Computed values

When TaCoGe (space group P4/nmm) is calculated with PBEsol+DMFT, the largest lasting moment of a d shell in the paramagnet is 0.128 μB, the largest instantaneous moment of a d shell is 1.394 μB and the mass enhancement of the quasiparticles is 1.207.
When BaPtO3 (space group P63mc) is calculated with r2SCAN meta-GGA, the static dielectric constant is 13.0.
When Mn₂FeSn (space group F4̄3m) is calculated with DFT-LDA, the calculated band gap is 0.00 eV.
When Ti₆O (space group P3̄1m) (-1% biaxial strain parallel to (112̄0)) is calculated with SevenNet-l3i5 (machine-learned potential), the energy relative to the unstrained cell is 1.889 meV/atom and the mean in-plane stress, positive in tension is -1.960 GPa.
We ran DFT-LDA on NaGeSb (space group P3m1) and found that its volume is 26.2 Å³/atom.
We ran HSE06 hybrid DFT on RbLiGa2S4 (space group I-4) (+2% biaxial strain in the (100) plane) and found that its lattice constant c is 9.308 Å, its density is 3.037 g/cm³, its mean distance to the nearest neighbour is 2.442 Å, its shortest distance from Ga to its first shell of neighbours is 2.283 Å, its longest distance from Ga to its first shell of neighbours is 2.342 Å and its strain normal to the (100) plane is -1.553 %.
When C15 NdIr₂ is calculated with DFT (PBEsol), the formation energy is -0.71 eV/atom. Measurements on it find a formation enthalpy of -202.8 kJ/mol (powder, direct synthesis calorimetry).
When K2Na2Cu4Te3Se (space group Cm) is calculated with PET-OMAD-S+D3(BJ) (machine-learned potential), the bulk modulus is 40 GPa.
When Pd3TeS3Se2 (space group P3m1) (on the lattice of Pt3TeS3Se2) is calculated with DFT-LDA, the calculated band gap is 0.00 eV.
We ran r2SCAN+D3(BJ) on VSbO₅ (space group P4/nmm) and found that its calculated smallest direct gap is 2.369 eV.
We ran r2SCAN+D3(BJ)-ATM on WAl (space group Pm3̄m) and found that its density of states within about 0.4 eV of the Fermi level is 1.061 states/eV per atom, its Drude plasma energy (mean over directions) is 7.806 eV, its resistivity times mean free path, ρλ (mean over directions) is 5.041 10⁻¹⁶ Ω m² and its energy relative to the P4/nmm structure is 480.5 meV/atom.
We ran SG4 on ZrTi₂GeO₈ (space group I4̄) and found that its calculated band gap is 2.44 eV.
We ran HSE12 on Fe₃GaSi₂ (space group P6/mmm) and found that its density of states within about 0.4 eV of the Fermi level is 0.246 states/eV per atom and its largest spin moment on one atom is 2.779 μB.
When Hf₂Ru₆B (space group Fm3̄m) is calculated with DFT (PBEsol), the density of states within about 0.2 eV of the Fermi level is 1.204 states/eV per atom, the shear modulus (Hill average) is 106.6 GPa, the Young's modulus (Hill average) is 282.0 GPa, the elastic constant C11 is 375.1 GPa, the elastic constant C12 is 209.0 GPa and the elastic constant C44 is 126.0 GPa.
We ran r2SCAN+rVV10 on GaInS₃ (space group Cmc2₁) (remark: doubtful: it includes the strain energy of another functional's geometry) and found that its formation energy is -0.85 eV/atom.
When AlTe (space group Fm3̄m) is calculated with mTASK, the density of states within about 0.2 eV of the Fermi level is 0.389 states/eV per atom and the mean Fermi velocity is 10.89 10⁵ m/s.
We ran MS-PBEl on RbF₂ (space group I4/mmm) and found that its density of states within about 0.2 eV of the Fermi level is 1.683 states/eV per atom and its mean Fermi velocity is 0.639 10⁵ m/s.
When MgAgAs-type TiPtGe (3 GPa) is calculated with DFT-LDA, the calculated smallest direct gap is 1.829 eV.
We ran HSE12s on antiperovskite Sr₃NSb (space group Pm3̄m) (-2% biaxial strain parallel to (001)) and found that its calculated smallest direct gap is 0.807 eV. Experimentally, Sr3NSb (Pm-3m) has an optical gap of 1.15 eV (at an unstated temperature, by diffuse reflectance, on a powder).
We ran HSE06 hybrid DFT on VMoN (space group Imma) and found that its formation energy is -0.64 eV/atom.
We ran SCAN0 on MgHfN₂ (space group R3̄m) (10 GPa) and found that its calculated smallest direct gap is 4.492 eV.
When GeHf2C3 (space group P3m1) is calculated with DFT (PBEsol), the elastic Debye temperature is 327.9 K.
When Ag₄TeS₇ (space group P1) ((001) plane strained biaxially by +3.6%, remaining dimensions unchanged) is calculated with DFT (PBEsol) (remark: without LO-TO splitting), the highest zone-center phonon is 412 cm-1.
When TiCu₂Al (space group F4̄3m) is calculated with DFT (PBEsol), the density of states within about 0.2 eV of the Fermi level is 0.578 states/eV per atom, the mean Fermi velocity is 3.311 10⁵ m/s, the shear modulus (Hill average) is 45.33 GPa, the Young's modulus (Hill average) is 122.5 GPa, the elastic constant C11 is 156.1 GPa and the elastic constant C12 is 127.5 GPa.
When Ba₄Li₃AgAs₄ (space group Imm2) (in the unit cell of Ba₄Li₃AgP₄) is calculated with DFT (PBEsol) (remark: without LO-TO splitting), the highest zone-center phonon is 411 cm-1.
We ran r2SCAN meta-GGA on YAlO₃ perovskite (-1.6% biaxial strain parallel to (001)) and found that its longest distance from Y to its first shell of neighbours is 2.564 Å and its strain normal to the (001) plane is 1.143 %.
We ran r2SCAN meta-GGA on Rb3AuI2 (space group Immm) (remark: doubtful) and found that its electron effective mass is 1.13 m_e.
We ran MACE-MPA-0 (machine-learned potential) on V2Cr3 (space group I4/mmm) (remark: without LO-TO splitting) and found that its highest zone-center phonon is 312 cm-1.
When Rb₃BiSe₄ (space group I4̄3m) is calculated with GW (G₀W₀@PBE), the calculated band gap is 2.17 eV.
We ran HSE06 hybrid DFT on TaV₂C₂ (space group R3̄m) and found that its elastic constant C33 is 480.7 GPa, its elastic constant C44 is 107.4 GPa, its Poisson's ratio (Hill average) is 0.271, its longitudinal speed of sound in a polycrystal is 7.082 km/s, its transverse speed of sound in a polycrystal is 3.968 km/s and its elastic Debye temperature is 593.7 K.
When SiGeO4 (space group P1) (+0.5% biaxial strain in the (100) plane) is calculated with r2SCAN meta-GGA, the lattice constant a is 4.904 Å, the lattice constant b is 7.429 Å, the lattice constant c is 7.471 Å, the density is 3.478 g/cm³, the mean distance to the nearest neighbour is 1.652 Å and the shortest distance from Ge to its first shell of neighbours is 1.728 Å.
We ran PET-OMat-S (machine-learned potential) on In2Al3As3Sb2 (space group R3m) and found that its shear modulus (Hill average) is 24.52 GPa, its Young's modulus (Hill average) is 62.91 GPa, its elastic constant C11 is 78.61 GPa, its elastic constant C12 is 28.03 GPa, its elastic constant C13 is 31.31 GPa and its elastic constant C33 is 98.93 GPa.